r2SCAN run on tetragonal Ba₄Sn₃O₁₀ (I4/mmm, #139) finished: mean coefficient of linear thermal expansion at 100 K = 5.3 10⁻⁶/K, mean coefficient of linear thermal expansion at 200 K = 8.1 10⁻⁶/K, mean coefficient of linear thermal expansion at 300 K = 9.4 10⁻⁶/K, mean coefficient of linear thermal expansion at 400 K = 10.1 10⁻⁶/K, mean coefficient of linear thermal expansion at 500 K = 10.4 10⁻⁶/K, mean coefficient of linear thermal expansion at 700 K = 10.8 10⁻⁶/K
r2SCAN run on tetragonal Pd₅AgP (P4/mmm, #123) finished: mean coefficient of linear thermal expansion at 100 K = 9.5 10⁻⁶/K, mean coefficient of linear thermal expansion at 200 K = 12.4 10⁻⁶/K, mean coefficient of linear thermal expansion at 300 K = 13.2 10⁻⁶/K, mean coefficient of linear thermal expansion at 400 K = 13.5 10⁻⁶/K, mean coefficient of linear thermal expansion at 500 K = 13.7 10⁻⁶/K, mean coefficient of linear thermal expansion at 700 K = 13.8 10⁻⁶/K
r2SCAN run on Zn3V2O8 (Cmce) finished: mean coefficient of linear thermal expansion at 100 K = 5.4 10⁻⁶/K, mean coefficient of linear thermal expansion at 200 K = 8.7 10⁻⁶/K, mean coefficient of linear thermal expansion at 300 K = 10.0 10⁻⁶/K, mean coefficient of linear thermal expansion at 400 K = 10.8 10⁻⁶/K, mean coefficient of linear thermal expansion at 500 K = 11.2 10⁻⁶/K, mean coefficient of linear thermal expansion at 700 K = 11.6 10⁻⁶/K [expt.: linear thermal expansion coefficient = 18.1 10⁻⁶/K (298 to 873 K, mean coefficient)]
r2SCAN run on eulytine (Bi₄Si₃O₁₂) finished: mean coefficient of linear thermal expansion at 100 K = 3.7 10⁻⁶/K, mean coefficient of linear thermal expansion at 200 K = 5.4 10⁻⁶/K, mean coefficient of linear thermal expansion at 300 K = 6.2 10⁻⁶/K, mean coefficient of linear thermal expansion at 400 K = 6.7 10⁻⁶/K, mean coefficient of linear thermal expansion at 500 K = 7.1 10⁻⁶/K, mean coefficient of linear thermal expansion at 700 K = 7.4 10⁻⁶/K [expt.: linear thermal expansion coefficient = 7.09 10⁻⁶/K (ceramic, sintered at 900 °C)]
r2SCAN run on Nb7B6C3 (Cmmm) finished: mean coefficient of linear thermal expansion at 200 K = 4.4 10⁻⁶/K, mean coefficient of linear thermal expansion at 300 K = 5.7 10⁻⁶/K, mean coefficient of linear thermal expansion at 400 K = 6.5 10⁻⁶/K, mean coefficient of linear thermal expansion at 500 K = 6.9 10⁻⁶/K, mean coefficient of linear thermal expansion at 700 K = 7.4 10⁻⁶/K, mean coefficient of linear thermal expansion at 1000 K = 7.7 10⁻⁶/K
r2SCAN+U run on majindeite (Mg₂Mo₃O₈) finished: mean coefficient of linear thermal expansion at 1000 K = 7.9 10⁻⁶/K, mean coefficient of linear thermal expansion at 1300 K = 8.0 10⁻⁶/K
r2SCAN+rVV10 run on tetragonal Ba₂S₃ (I4₁md, #109) finished: mean coefficient of linear thermal expansion at 100 K = 16.1 10⁻⁶/K, mean coefficient of linear thermal expansion at 200 K = 19.6 10⁻⁶/K, mean coefficient of linear thermal expansion at 300 K = 20.0 10⁻⁶/K, mean coefficient of linear thermal expansion at 400 K = 21.0 10⁻⁶/K, mean coefficient of linear thermal expansion at 500 K = 21.0 10⁻⁶/K
r2SCAN run on cubic BaPtSi (P2₁3, #198) finished: mean coefficient of linear thermal expansion at 1000 K = 9.3 10⁻⁶/K, mean coefficient of linear thermal expansion at 1300 K = 9.3 10⁻⁶/K
r2SCAN+rVV10 run on orthorhombic GeSe₂ (Fdd2, #43) finished: mean coefficient of linear thermal expansion at 100 K = 9.3 10⁻⁶/K, mean coefficient of linear thermal expansion at 200 K = 11.1 10⁻⁶/K, mean coefficient of linear thermal expansion at 300 K = 11.7 10⁻⁶/K, mean coefficient of linear thermal expansion at 400 K = 11.9 10⁻⁶/K, mean coefficient of linear thermal expansion at 500 K = 12.0 10⁻⁶/K, mean coefficient of linear thermal expansion at 700 K = 12.1 10⁻⁶/K [expt.: GeSe2 (amorphous): linear thermal expansion coefficient = 16 10⁻⁶/K (300 to 500 K, glass, below Tg)]
r2SCAN run on cubic In₄GeS₄ (Pa3̄, #205) finished: mean coefficient of linear thermal expansion at 100 K = 3.4 10⁻⁶/K, mean coefficient of linear thermal expansion at 200 K = 6.0 10⁻⁶/K, mean coefficient of linear thermal expansion at 300 K = 6.8 10⁻⁶/K, mean coefficient of linear thermal expansion at 400 K = 7.1 10⁻⁶/K, mean coefficient of linear thermal expansion at 500 K = 7.2 10⁻⁶/K, mean coefficient of linear thermal expansion at 700 K = 7.4 10⁻⁶/K
r2SCAN run on α-Li₂O finished: mean coefficient of linear thermal expansion at 100 K = 4.7 10⁻⁶/K, mean coefficient of linear thermal expansion at 200 K = 15.3 10⁻⁶/K, mean coefficient of linear thermal expansion at 300 K = 21.0 10⁻⁶/K, mean coefficient of linear thermal expansion at 400 K = 24.0 10⁻⁶/K, mean coefficient of linear thermal expansion at 500 K = 26.0 10⁻⁶/K, mean coefficient of linear thermal expansion at 700 K = 27.0 10⁻⁶/K [expt.: linear thermal expansion coefficient = 33.6 10⁻⁶/K (300 to 1280 K, mean linear coefficient)]
r2SCAN run on orthorhombic Ca₂Cu₃O₅ (Cmmm, #65) finished: mean coefficient of linear thermal expansion at 100 K = 6.2 10⁻⁶/K, mean coefficient of linear thermal expansion at 200 K = 11.2 10⁻⁶/K, mean coefficient of linear thermal expansion at 300 K = 13.2 10⁻⁶/K, mean coefficient of linear thermal expansion at 400 K = 14.1 10⁻⁶/K, mean coefficient of linear thermal expansion at 500 K = 14.5 10⁻⁶/K, mean coefficient of linear thermal expansion at 700 K = 14.9 10⁻⁶/K
r2SCAN run on Nb₂AlC MAX phase (P6₃/mmc, #194) finished: mean coefficient of linear thermal expansion at 100 K = 2.8 10⁻⁶/K, mean coefficient of linear thermal expansion at 200 K = 5.3 10⁻⁶/K, mean coefficient of linear thermal expansion at 300 K = 6.4 10⁻⁶/K, mean coefficient of linear thermal expansion at 400 K = 6.9 10⁻⁶/K, mean coefficient of linear thermal expansion at 500 K = 7.2 10⁻⁶/K, mean coefficient of linear thermal expansion at 700 K = 7.5 10⁻⁶/K [expt.: linear thermal expansion coefficient = 7.5 10⁻⁶/K (211 MAX phase, polycrystal, dilatometry)]
r2SCAN run on Sr2Ti2As2OF2 (I4/mmm) finished: mean coefficient of linear thermal expansion at 1000 K = 11.8 10⁻⁶/K, mean coefficient of linear thermal expansion at 1300 K = 11.9 10⁻⁶/K
r2SCAN run on monoclinic ZnSiO₃ pyroxene finished: mean coefficient of linear thermal expansion at 100 K = 8.4 10⁻⁶/K, mean coefficient of linear thermal expansion at 200 K = 11.2 10⁻⁶/K, mean coefficient of linear thermal expansion at 300 K = 12.3 10⁻⁶/K, mean coefficient of linear thermal expansion at 400 K = 12.9 10⁻⁶/K, mean coefficient of linear thermal expansion at 500 K = 13.3 10⁻⁶/K, mean coefficient of linear thermal expansion at 700 K = 13.7 10⁻⁶/K
r2SCAN run on X2-Lu2SiO5 (C2/c) finished: mean coefficient of linear thermal expansion at 1000 K = 7.4 10⁻⁶/K, mean coefficient of linear thermal expansion at 1300 K = 7.5 10⁻⁶/K